DFT results

Compound & Space group & System & Theory & Remark & Result & expt. \\
\hline
NiAs-type PtSn & - & under uniaxial strain of -2% in the [11$\bar{2}$0] direction & PBE & - & unit-cell parameter c 5.516 Å; D$_{calc}$ 12.51 g/cm^3; average nearest-neighbour interatomic distance 2.767 Å; distance from tin to the closest atom in its first coordination shell 2.777 Å; longest Sn–X distance (X = first-shell neighbor) 2.781 Å; average Poisson strain 0.874 % & unstrained PtSn (NiAs type (B8), P63/mmc): a = 4.11, c = 5.44 Å; unstrained PtSn (niggliite, nickeline group, P63/mmc): density 13.18 g/cm³ \\
O$_{3}$TiV & R3c & -1% biaxial strain parallel to (10$\bar{1}$0) & r2SCAN & - & unit-cell parameter c 13.90 Å; D$_{calc}$ 4.793 g/cm^3; average nearest-neighbour interatomic distance 1.946 Å; distance from oxygen to the closest atom in its first coordination shell 1.924 Å; longest O–X distance (X = first-shell neighbor) 2.105 Å; strain component in the direction normal to (10$\bar{1}$0) 1.028 % & - \\
AsFTl$_{4}$ & R$\bar{3}$m & under uniaxial strain of +3% in the [11$\bar{2}$0] direction & PBEsol & - & unit-cell parameter c 18.33 Å; D$_{calc}$ 9.899 g/cm^3; average nearest-neighbour interatomic distance 2.687 Å; distance from thallium to the closest atom in its first coordination shell 2.471 Å; longest Tl–X distance (X = first-shell neighbor) 3.176 Å & - \\
NaCuO & I4/mmm & +1.5% uniaxial strain along [100] & PBE & - & unit-cell parameter c 4.735 Å; D$_{calc}$ 3.599 g/cm^3; average nearest-neighbour interatomic distance 2.031 Å; distance from oxygen to the closest atom in its first coordination shell 1.853 Å; longest O–X distance (X = first-shell neighbor) 1.854 Å; average Poisson strain -0.446 % & unstrained NaCuO (I4/mmm): a = 8.87, c = 4.67 Å (diffraction) \\
D022 NbPd$_{3}$ & I4/mmm & -1.6% biaxial strain parallel to (100) & r2SCAN & - & unit-cell parameter c 7.901 Å; D$_{calc}$ 11.32 g/cm^3; average nearest-neighbour interatomic distance 2.751 Å; distance from niobium to the closest atom in its first coordination shell 2.748 Å; longest Nb–X distance (X = first-shell neighbor) 2.813 Å; strain component in the direction normal to (100) 2.041 % & unstrained NbPd3 (I4/mmm): a = 3.87, c = 7.96 Å (diffraction) \\
arsenic(V) fluoride (AsF$_{5}$) & I4/m & +1.6% biaxial strain parallel to (001) & PBE+D3(BJ) & - & unit-cell parameter c 3.852 Å; D$_{calc}$ 3.324 g/cm^3; average nearest-neighbour interatomic distance 1.762 Å; distance from arsenic to the closest atom in its first coordination shell 1.729 Å; longest As–X distance (X = first-shell neighbor) 1.926 Å; strain component in the direction normal to (001) -0.094 % & - \\
IPPd$_{8}$ & P$\bar{4}$ & under uniaxial strain of +2% in the [110] direction & PBE & - & unit-cell parameter c 5.811 Å; D$_{calc}$ 10.07 g/cm^3; average nearest-neighbour interatomic distance 2.410 Å; distance from palladium to the closest atom in its first coordination shell 2.353 Å; longest Pd–X distance (X = first-shell neighbor) 2.414 Å; average Poisson strain -0.752 % & - \\
Cs4ZrSnI12 & R-3m & +2.25% biaxial strain in the (11-20) plane & PBE & - & unit-cell parameter c 42.52 Å; D$_{calc}$ 4.184 g/cm^3; average nearest-neighbour interatomic distance 3.190 Å; distance from tin to the closest atom in its first coordination shell 2.910 Å; longest Sn–X distance (X = first-shell neighbor) 2.921 Å; strain component in the direction normal to (11$\bar{2}$0) -1.289 % & - \\
CTiW & P3m1 & +1% biaxial strain parallel to (10$\bar{1}$0) & r2SCAN & - & unit-cell parameter c 4.869 Å; D$_{calc}$ 10.63 g/cm^3; average nearest-neighbour interatomic distance 2.118 Å; distance from titanium to the closest atom in its first coordination shell 2.111 Å; longest Ti–X distance (X = first-shell neighbor) 2.127 Å; strain component in the direction normal to (10$\bar{1}$0) -0.698 % & - \\
ReMoO6 & P4/mmm & +2% uniaxial strain along [100] & PBEsol & - & unit-cell parameter c 7.531 Å; D$_{calc}$ 5.777 g/cm^3; average nearest-neighbour interatomic distance 1.877 Å; distance from molybdenum to the closest atom in its first coordination shell 1.879 Å; longest Mo–X distance (X = first-shell neighbor) 1.920 Å; average Poisson strain -0.143 % & - \\
O$_{6}$PbSr$_{2}$Ti & P4mm & under uniaxial strain of +0.5% in the [100] direction & PBEsol & - & unit-cell parameter c 9.019 Å; D$_{calc}$ 6.236 g/cm^3; average nearest-neighbour interatomic distance 2.096 Å; distance from oxygen to the closest atom in its first coordination shell 1.748 Å; longest O–X distance (X = first-shell neighbor) 2.104 Å & - \\
LaLuO2S & P3m1 & +0.75% biaxial strain in the (0001) plane & PBE & doubtful & unit-cell parameter c 7.981 Å; distance from oxygen to the closest atom in its first coordination shell 1.965 Å & - \\
BeSiZr & P6$_{3}$/mmc & +0.75% biaxial strain parallel to (10$\bar{1}$0) & r2SCAN & - & unit-cell parameter c 7.304 Å; D$_{calc}$ 4.832 g/cm^3; average nearest-neighbour interatomic distance 2.372 Å; distance from zirconium to the closest atom in its first coordination shell 2.810 Å; longest Zr–X distance (X = first-shell neighbor) 2.833 Å; strain component in the direction normal to (10$\bar{1}$0) -0.351 % & unstrained BeSiZr (filled NiAs type, P63/mmc): a = 3.71, c = 7.19 Å (X-ray diffraction), density 4.95 g/cm³ (X-ray diffraction) \\
2H-molybdenum(IV) telluride & P6$_{3}$/mmc & under uniaxial strain of +1% in the [11$\bar{2}$0] direction & r2SCAN+rVV10 & - & unit-cell parameter c 14.18 Å; D$_{calc}$ 7.497 g/cm^3; average nearest-neighbour interatomic distance 2.721 Å; distance from molybdenum to the closest atom in its first coordination shell 2.721 Å; longest Mo–X distance (X = first-shell neighbor) 2.729 Å; average Poisson strain -0.228 % & unstrained MoTe2 (2H hexagonal, P63/mmc): a = 3.519, c = 13.963 Å (powder, 300 K, X-ray pair distribution function refinement); unstrained MoTe2 (hexagonal, P63/mmc): density 7.7 g/cm³ (298 K) \\
NiPd$_{2}$PtSi$_{2}$ & P$\bar{4}$m2 & -1.5% biaxial strain parallel to (100) & PBEsol & - & unit-cell parameter c 5.422 Å; D$_{calc}$ 10.10 g/cm^3; average nearest-neighbour interatomic distance 2.378 Å; distance from palladium to the closest atom in its first coordination shell 2.358 Å; longest Pd–X distance (X = first-shell neighbor) 2.816 Å; strain component in the direction normal to (100) 1.667 % & - \\
HNiSnSr & P4/nmm & -2.4% biaxial strain parallel to (100) & LDA & - & unit-cell parameter c 7.720 Å; D$_{calc}$ 6.318 g/cm^3; average nearest-neighbour interatomic distance 2.431 Å; distance from nickel to the closest atom in its first coordination shell 2.457 Å; longest Ni–X distance (X = first-shell neighbor) 2.477 Å; strain component in the direction normal to (100) 1.436 % & - \\
C$_{2}$HfSi & P3m1 & - & PBE & doubtful & unit-cell parameter c 11.12 Å & - \\
MnFePdNi5 & P4/mmm & +0.8% biaxial strain in the (100) plane & PBEsol & - & unit-cell parameter c 7.135 Å; D$_{calc}$ 9.278 g/cm^3; average nearest-neighbour interatomic distance 2.466 Å; distance from manganese to the closest atom in its first coordination shell 2.531 Å; longest Mn–X distance (X = first-shell neighbor) 2.612 Å; strain component in the direction normal to (100) -0.872 % & - \\
ScIn2GaO6 & R3 & +1% uniaxial strain along [1-100] & PBEsol & - & unit-cell parameter c 14.16 Å; D$_{calc}$ 6.277 g/cm^3; average nearest-neighbour interatomic distance 2.029 Å; distance from scandium to the closest atom in its first coordination shell 2.045 Å; longest Sc–X distance (X = first-shell neighbor) 2.191 Å; average Poisson strain -0.366 % & - \\
CdO$_{2}$Pb & P4mm & - & rev-vdW-DF2 & doubtful & unit-cell parameter c 3.925 Å & - \\
IrPt & R$\bar{3}$m & +1.5% biaxial strain parallel to (10$\bar{1}$0) & r2SCAN & - & unit-cell parameter c 13.59 Å; D$_{calc}$ 21.40 g/cm^3; average nearest-neighbour interatomic distance 2.749 Å; distance from iridium to the closest atom in its first coordination shell 2.749 Å; longest Ir–X distance (X = first-shell neighbor) 2.808 Å; strain component in the direction normal to (10$\bar{1}$0) -1.394 % & - \\
Bi$_{2}$CaMn & P4/nmm & +2.4% biaxial strain parallel to (100) & PBEsol & - & unit-cell parameter c 10.78 Å; D$_{calc}$ 7.957 g/cm^3; average nearest-neighbour interatomic distance 3.015 Å; distance from calcium to the closest atom in its first coordination shell 3.348 Å; longest Ca–X distance (X = first-shell neighbor) 3.649 Å; strain component in the direction normal to (100) -1.970 % & unstrained Bi2CaMn (P4/nmm): a = 4.5, c = 11.08 Å \\
rhombohedral AgBiSe2 & R-3m & -2.4% biaxial strain in the (11-20) plane & PBE & - & unit-cell parameter c 19.39 Å; D$_{calc}$ 7.989 g/cm^3; average nearest-neighbour interatomic distance 2.822 Å; distance from bismuth to the closest atom in its first coordination shell 2.951 Å; longest Bi–X distance (X = first-shell neighbor) 2.983 Å; strain component in the direction normal to (11$\bar{2}$0) 2.528 % & unstrained AgBiSe2 (P-3m1): density 7.95 g/cm³ (300 K, X-ray density); unstrained AgBiSe2 (R-3m): a = 4.165, c = 19.793 Å (diffraction) \\
scheelite-type zirconium orthogermanate & - & +1.2% biaxial strain parallel to (110) & PBEsol & - & unit-cell parameter c 10.67 Å; D$_{calc}$ 5.979 g/cm^3; average nearest-neighbour interatomic distance 1.841 Å; distance from oxygen to the closest atom in its first coordination shell 1.782 Å; longest O–X distance (X = first-shell neighbor) 1.789 Å; strain component in the direction normal to (110) -1.037 % & unstrained ZrGeO4 (scheelite, I41/a): a = 4.871, c = 10.57 Å \\
BCRu & P6$_{3}$mc & - & PBE & doubtful & unit-cell parameter c 7.906 Å & - \\
EuPd$_{2}$Sn$_{2}$ & P4/nmm & -0.75% biaxial strain parallel to (100) & PBEsol & - & unit-cell parameter c 10.61 Å; D$_{calc}$ 9.153 g/cm^3; average nearest-neighbour interatomic distance 2.772 Å; distance from europium to the closest atom in its first coordination shell 3.425 Å; longest Eu–X distance (X = first-shell neighbor) 3.551 Å; strain component in the direction normal to (100) 0.833 % & unstrained EuPd2Sn2 (P4/nmm): a = 4.624, c = 10.458 Å (single crystal, single-crystal X-ray diffraction) \\
MgO$_{6}$Zn$_{5}$ & P3m1 & -3% biaxial strain parallel to (10$\bar{1}$0) & PBEsol & - & unit-cell parameter c 15.12 Å; D$_{calc}$ 5.361 g/cm^3; average nearest-neighbour interatomic distance 1.956 Å; distance from magnesium to the closest atom in its first coordination shell 1.947 Å; longest Mg–X distance (X = first-shell neighbor) 1.965 Å; strain component in the direction normal to (10$\bar{1}$0) 3.428 % & - \\
In2Se & I4/mmm & - & PBEsol & doubtful & unit-cell parameter c 6.503 Å & - \\
PdNi & P-6m2 & +2.25% biaxial strain in the (10-10) plane & PBEsol & - & unit-cell parameter c 4.268 Å; D$_{calc}$ 10.48 g/cm^3; average nearest-neighbour interatomic distance 2.625 Å; distance from palladium to the closest atom in its first coordination shell 2.625 Å; longest Pd–X distance (X = first-shell neighbor) 2.720 Å; strain component in the direction normal to (10$\bar{1}$0) -2.245 % & - \\
WC-type molybdenum monophosphide & - & under uniaxial strain of +1.6% in the [11$\bar{2}$0] direction & PBE & - & unit-cell parameter c 3.183 Å; D$_{calc}$ 7.192 g/cm^3; average nearest-neighbour interatomic distance 2.459 Å; distance from phosphorus to the closest atom in its first coordination shell 2.459 Å; longest P–X distance (X = first-shell neighbor) 2.468 Å; average Poisson strain -0.390 % & unstrained MoP (WC type, hexagonal, P-6m2): a = 3.23, c = 3.207 Å; unstrained MoP (hexagonal, P-6m2): density 7.34 g/cm³ (298 K) \\
ordered In$_{0.5}$Ga$_{0.5}$P & P3m1 & -0.75% biaxial strain parallel to (10$\bar{1}$0) & PBE & - & unit-cell parameter c 19.77 Å; D$_{calc}$ 4.377 g/cm^3; average nearest-neighbour interatomic distance 2.431 Å; distance from indium to the closest atom in its first coordination shell 2.516 Å; longest In–X distance (X = first-shell neighbor) 2.561 Å; strain component in the direction normal to (10$\bar{1}$0) 0.495 % & - \\
B4N3P & P3m1 & - & PBE+D3(BJ) & doubtful: the cell may not be fully relaxed & unit-cell parameter c 32.59 Å; D$_{calc}$ 2.111 g/cm^3 & - \\